First-principles data

| crystal | symmetry | system | method | remark | result | experimental value |
|---|---|---|---|---|---|---|
| NbMoAl10 | R-3 | - | DFT-r2SCAN | - | E_form -0.3 eV atom⁻¹ | - |
| trigonal AlGa₂N₃ | #156 | +0.75% biaxial strain in the (0001) plane | DFT-PBEsol | - | calculated minimum direct band gap 2.309 eV | AlGa2N3 (alloy, P63mc): band gap = 4.09 eV (film, photoluminescence peak) |
| trigonal Al₇Rh₃NbW | #149 | - | PET-OMAD-S (machine-learned potential) | - | Voigt–Reuss–Hill shear modulus 63.09 GPa; VRH-averaged elastic modulus E 166.3 GPa; elastic stiffness coefficient c11 239.5 GPa; elastic stiffness coefficient c12 129.1 GPa; elastic stiffness coefficient c13 89.60 GPa; elastic stiffness coefficient c33 277.5 GPa | - |
| cubic ZnLaSrSbO₆ | #216 | - | DFT-PBE | - | cell volume per atom 13 A^3/atom | - |
| T2-Al₂MgC₂ | #164 | -1.2% biaxial strain in the (0001) plane | DFT-PBE | - | cell volume per atom 11 A^3/atom | unstrained Al2MgC2 (P-3m1): volume = 11.49 Å³/atom (298 K, diffraction) |
| hexagonal MoSSe | #187 | +1% uniaxial strain along [0001], other dimensions held | SevenNet-l3i5+D3(BJ) (machine-learned potential) | - | frequency of the lowest Γ-point optical mode (negative values denote imaginary frequencies) 14.83 cm^-1 | - |
| SiO2 | C2221 | - | DFT-r2SCAN | - | cell volume per atom 15 A^3/atom | volume = 15.08 Å³/atom (diffraction) |
| tetragonal VMgPCl | #123 | -1.5% biaxial strain in the (001) plane | DFT-PBEsol | - | largest local magnetic moment (spin contribution) 2.478 μ_B | - |
| monoclinic AgMo₇ | #12 | - | EAM (force field) | without LO-TO splitting | maximum zone-center phonon frequency (no LO-TO splitting) 276 cm^-1 | - |
| Sn3STe2 | P-3m1 | - | PET-OMAD-S (machine-learned potential) | - | cell volume per atom 28 A^3/atom | - |
| monoclinic Ni₅Co₃Si₃Ge | #6 | - | DFT-PBEsol | - | density of states N(E) averaged over approximately E_F ± 0.4 eV 0.628 states/eV per atom | - |
| Ba2SrZr3O9 | Cmmm | - | DFT-PBEsol | - | cell volume per atom 14 A^3/atom | - |
| monoclinic MoWS₃Se | #8 | +1.5% biaxial strain in the (100) plane | r²SCAN+D3(BJ) | - | hole effective mass m_h* harmonically averaged over directions 0.692 m_0; E_strained − E_unstrained 6.874 meV/atom; ⟨σ_∥⟩ (tension positive) 3.993 GPa | - |
| rhombohedral AlGaZn₃O₆ | #160 | +3% uniaxial strain along [0001], other dimensions held | DFT-PBEsol | - | mean nearest-neighbor separation 1.959 angstrom; smallest first-neighbour distance of oxygen 1.822 angstrom; maximum distance from O to its first-shell neighbors 2.073 angstrom | - |
| InNa2AgO2 | I4mm | - | PBE+D3 | - | E_form -0.9 eV atom⁻¹ | - |
| cubic Cs₂PtBr₆ (cesium hexabromoplatinate) | #225 | on the lattice of Cs2PtI6 | DFT-r2SCAN | - | mean nearest-neighbor separation 2.857 angstrom; mean first-shell distance at the Br site 2.500 angstrom | - |
| trigonal Ta₂Pb₄O₉ | #164 | - | DFT-PBE | - | density 9.046 g/cc; mean nearest-neighbor separation 2.143 angstrom; lattice constant a 5.866 angstrom; unit cell dimension c 8.221 angstrom; mean bond length between the Ta site and its 3 nearest neighbours 1.880 angstrom | - |
| orthorhombic TiWGe₂ | #25 | - | DFT-r2SCAN | - | E_form -0.1 eV atom⁻¹ | - |
| wurtzite zinc selenide | - | +1.6% uniaxial strain along [0001] | DFT-PBE | - | calculated minimum direct band gap 1.095 eV | unstrained ZnSe (wurtzite, P63mc): band gap = 2.79 eV (0 K) |
| orthorhombic Sn₂HfSiO₈ | #35 | -0.75% uniaxial strain along [010] | DFT (LDA) | - | hole effective mass m_h* harmonically averaged over directions 1.673 m_0 | - |
| monoclinic Co₄CdMgO₆ | #8 | - | DFT-PBE | not the ground state | calculated band-gap energy 0.0 eV | - |
| tetragonal MgHg₄SeTe₄ | #82 | +1.5% uniaxial strain along [110] | DFT-r2SCAN | - | cell volume per atom 34 A^3/atom | - |
| Hf5SiN8 | R-3m | - | PET-OMAD-S (machine-learned potential) | - | E_form -1.5 eV atom⁻¹ | - |
| orthorhombic Ga₃InAs₃P | #38 | - | DFT-PBEsol | - | cell volume per atom 23 A^3/atom | - |